DFT results

compound; space group; system; functional; remark; highest Γ-point phonon frequency [cm-1]; expt.
AuAgGa₂; Fm3̄m; -; PBE; without LO-TO splitting; 104; -
LaTaO₄; P4̄m2; -; PBEsol; without LO-TO splitting; 649; LaTaO4 (P21/c): highest zone-centre phonon = 832 cm⁻¹ (polycrystal, 97.5% dense, infrared reflectivity fit)
rock-salt ZrN; Fm3̄m; -; RPBE; without LO-TO splitting; 465; -
Ag₂PdO₂; Immm; under 2 GPa; WC; without LO-TO splitting; 481; -